## SnMgO2 (P4/nmm), constrained to the CdSnO2 lattice
rev-vdW-DF2 results
computed smallest direct gap: 1.553 eV

## alpha-SnWO4, -2.4% (010) biaxial strain
HSE06@PBE results
computed smallest direct gap: 1.768 eV
experimental value: unstrained SnWO4 (β, cubic, P213): band gap 2.6 eV

## ordered AlP0.5Sb0.5 (R3m), -0.5% (0001) biaxial strain
DFT-HSE06 results
computed smallest direct gap: 1.104 eV

## Al2ScYO6 (P-3m1), +2.4% (10-10) biaxial strain
GW (G0W0@PBE) results
computed smallest direct gap: 5.966 eV

## ScLa3O6 (Cm)
DFT-HSE06 results
computed smallest direct gap: 5.221 eV

## YScInN3 (P3m1), +2.4% shear strain between [11-20] and [0001]
DFT (LDA) results
computed smallest direct gap: 1.946 eV

## ordered Sc0.75In0.25N (C2/m)
DFT-HSE06 results
computed smallest direct gap: 2.485 eV

## Sn2SSe3 (C2)
HSE06+D3(BJ) results
computed smallest direct gap: 2.146 eV

## zinc-blende Si0.5Ge0.5
PBE0@PBE results
computed smallest direct gap: 3.173 eV

## potassium hydrogen fluoride (I4/mcm)
DFT-r2SCAN results
computed smallest direct gap: 8.428 eV

## InBN2 (P3m1)
HSE06@PBE results
computed smallest direct gap: 1.915 eV

## trimagnesium diphosphide (P-3m1), -0.5% (0001) biaxial strain
DFT-PBEsol results
computed smallest direct gap: 1.847 eV
experimental value: unstrained Mg3P2 (Ia-3): band gap 1.6 eV (approximate value)

## Al2GaP2Sb (Imm2)
HSE06@PBE results
computed smallest direct gap: 1.466 eV

## GeSi5 (C2/m), -1.5% [001] uniaxial strain
SCAN results
computed smallest direct gap: 1.018 eV

## SnTiPb2O6 (P4/mmm), constrained to the Ca2TiSnO6 lattice
DFT-HSE06 results
computed smallest direct gap: 3.048 eV

## ordered Cd0.5Zn0.5Cl2 (I-4), -1.5% (100) biaxial strain
HSE06@PBE results
computed smallest direct gap: 4.989 eV

## GeBi2Sb2Te7 (P3m1), +3% (0001) biaxial strain
GW (G0W0@PBEsol) results
remark: doubtful: the step to a band edge, which was taken from another method's bands, may not hold here
computed smallest direct gap: 0.273 eV

## CdZn3O4 (P3m1)
DFT-PBEsol results
remark: doubtful: the gap is so narrow that the bands may be crossed or inverted
computed smallest direct gap: 0.093 eV
experimental value: CdZn3O4 (alloy, P63mc): band gap 2.46 eV (film, near-band-edge luminescence)

## TiSi5N8 (I-4)
DFT (LDA) results
computed smallest direct gap: 2.727 eV

## 1:2 ordered perovskite barium magnesium niobium oxide
HSE06@PBE results
computed smallest direct gap: 4.848 eV

## ordered Cd0.5Zn0.5Se0.5S0.5 (Pmm2)
LDA (VWN) results
computed smallest direct gap: 0.625 eV
experimental value: Cd0.5Zn0.5Se0.5S0.5 (wurtzite, P63mc): band gap 2.43 eV (film, 300 K, optical transmission)

## ordered MgSn0.5Si0.5N2 (I-4), -1% (001) biaxial strain
HSE06@PBE results
computed smallest direct gap: 3.697 eV

## rutile (titania)
GW (G0W0@PBE) results
computed smallest direct gap: 3.151 eV
experimental value: smallest direct gap 3.2 eV (rutile)

## chalcopyrite magnesium silicon nitride
DFT (LDA) results
computed smallest direct gap: 3.572 eV
experimental value: MgSiN2 (Pna21): smallest direct gap 6.35 eV (film, optical transmittance)

## Na2Si2O5 (Ccc2), +1% biaxial strain in the (001) plane
PBEsol+D3 results
computed smallest direct gap: 4.562 eV

## Li2O (Pn-3m)
GW (G0W0@PBEsol) results
computed smallest direct gap: 4.901 eV

## Sc3AlO6 (R3)
DFT-HSE06 results
computed smallest direct gap: 6.360 eV

## anatase-type zirconium oxide
B3LYP results
computed smallest direct gap: 6.118 eV
experimental value: ZrO2 (monoclinic, P21/c): smallest direct gap 5.3 eV (electron energy loss spectroscopy)

## TiSi3O8 (C2/m), constrained to the GeSi3O8 lattice
GLLB-SC results
computed smallest direct gap: 3.990 eV

## ordered Zr0.6Ti0.4O2 (C2/m)
SCAN results
computed smallest direct gap: 2.961 eV

## SnCSi2O8 (P3m1), at 3 GPa
DFT-PBE results
computed smallest direct gap: 2.921 eV

## rubidium hexaiodoplatinate(IV) (Fm-3m), -1.5% (001) biaxial strain
mBJ results
computed smallest direct gap: 0.860 eV
experimental value: unstrained Rb2PtI6 (Fm-3m): optical gap 1.33 eV (powder)